Calculated properties

compound; symmetry; method; modulus of rigidity [GPa]; Young's modulus (Y) [GPa]; measured
W2Y2LaN7; Cmc2_1; r2SCAN; 73; 187; -
GaHg8Ge2AsTe16; P-4; r²SCAN+rVV10; 15; 39; -
Cu3In(BO3)2; R-3; r2SCAN; 44; 118; -
Zr5Lu2O13; I-4m2; r²SCAN+rVV10; 72; 191; -
Lu2BaSe4; Pnma; r²SCAN+rVV10; 34; 86; -
cubic MgNaF3; -; r2SCAN; 48; 121; MgNaF3 (Pnma): shear modulus 46.7 GPa (single crystal, Brillouin spectroscopy)
CsZr6C4Bi3; R-3m; r2SCAN; 36; 90; -
HfAsN; Cmcm; r2SCAN; 46; 122; -